Y2TiRh3 in P4/mmm, on the lattice of Sc2TiRh3 | r2SCAN meta-GGA | phonon-limited resistivity at 300 K: 30.4 μΩ cm
AgAl3 in Pmmm | r2SCAN meta-GGA | phonon-limited resistivity at 300 K: 5.6 μΩ cm
Zr3Ag in No. 223 | r2SCAN meta-GGA | phonon-limited resistivity at 300 K: 64.7 μΩ cm
TiNb in No. 74 | GGA-PBEsol (remark: doubtful) | phonon-limited resistivity at 300 K: 54.1 μΩ cm; vs measured: Nb0.5Ti0.5 (alloy, Im-3m): resistivity = 70 μΩ cm (polycrystal, 300 K, annealed 1000 C, water quenched)
orthorhombic OsB2 in Pmmn, -2% biaxial strain in the (001) plane | GGA-PBEsol | phonon-limited resistivity at 300 K: 19.6 μΩ cm; vs measured: unstrained OsB2 (orthorhombic, Pmmn): resistivity = 36 μΩ cm (ceramic, 300 K, four-probe ac resistivity)
RhPt3 in No. 47 | r2SCAN meta-GGA | phonon-limited resistivity at 300 K: 12.8 μΩ cm
Sc2ZnSb in No. 38 | r2SCAN meta-GGA | phonon-limited resistivity at 300 K: 37.8 μΩ cm
V2AuC in R3m | GGA-PBEsol | phonon-limited resistivity at 300 K: 20.8 μΩ cm
LaHf2Zn in No. 123 | r2SCAN meta-GGA | phonon-limited resistivity at 300 K: 45.3 μΩ cm
Ta2WMoP4 in P3m1 | GGA-PBEsol | phonon-limited resistivity at 300 K: 29.8 μΩ cm
PtCuAl in Ama2 | GGA-PBEsol | phonon-limited resistivity at 300 K: 9.7 μΩ cm
Au5In in No. 155 | r2SCAN meta-GGA | phonon-limited resistivity at 300 K: 9.8 μΩ cm